## monoclinic Cr2O4Rb in #12
PBE results
formation energy per atom: -1.89 eV per atom

## rock-salt silver monobromide in #225
rev-vdW-DF2 results
formation energy per atom: -0.31 eV per atom
expt.: formation enthalpy -23.99 kcal/mol (298 K)

## tetragonal La2LiN4Sb in #82
r2SCAN+rVV10 results
formation energy per atom: -0.76 eV per atom

## monoclinic Sc8C3N2H4Cl2 in #10, no spin
r2SCAN+rVV10 results
formation energy per atom: -1.35 eV per atom

## monoclinic Br4Cl2Li2Zr in #9
r²SCAN results
formation energy per atom: -1.82 eV per atom

## zinc telluride (ZnTe)
PBEsol results
formation energy per atom: -0.40 eV per atom
expt.: formation enthalpy -120 kJ/mol (298 K, thermochemical tables)

## tetragonal CMgNi2 in #123
r²SCAN results
formation energy per atom: 0.12 eV per atom

## Co2Al3Si3 in I-4m2
r²SCAN results
formation energy per atom: -0.24 eV per atom

## rhombohedral ordered Rb0.5Li0.5LaS2 in #166
r2SCAN+rVV10 results
formation energy per atom: -2.13 eV per atom

## CsRa2Br5 in I4/mcm
PBE results
formation energy per atom: -2.08 eV per atom

## beta-Cl3CrRb
PBE results
formation energy per atom: -1.42 eV per atom

## rhombohedral BiLi4SbTl2 in #166
PBE results
formation energy per atom: -0.40 eV per atom

## triclinic Ba6Nb2O11 in #1
PBE results
formation energy per atom: -2.77 eV per atom

## tetragonal Al2CoFeMn4 in #115
r2SCAN+rVV10 results
formation energy per atom: -0.25 eV per atom

## AgBSe2 in I-42d
PBE results
formation energy per atom: -0.06 eV per atom

## rhombohedral Li2S2Zn in #160, no spin
r²SCAN results
formation energy per atom: -1.28 eV per atom

## orthorhombic BiCl2LuO2 in #51
r2SCAN+rVV10 results
formation energy per atom: -2.44 eV per atom

## tetragonal Co2NNiPt in #123
PBE results
formation energy per atom: 0.01 eV per atom

## triclinic Rb34S24Sr7 in #1
r²SCAN results
formation energy per atom: -1.44 eV per atom

## orthorhombic O9PbW3 in #38
r²SCAN results
formation energy per atom: -2.15 eV per atom

## orthorhombic FeMn4Pt5 in #47
r²SCAN results
formation energy per atom: -0.66 eV per atom

## trigonal magnesium fluoroborate (Mg(BF4)2) in #164
vdW-DF-cx results
formation energy per atom: -3.10 eV per atom

## orthorhombic As2Ca5Ge in #40
r2SCAN+rVV10 results
formation energy per atom: -1.12 eV per atom

## orthorhombic AlCdGaTe4 in #20
r2SCAN+rVV10 results
formation energy per atom: -0.45 eV per atom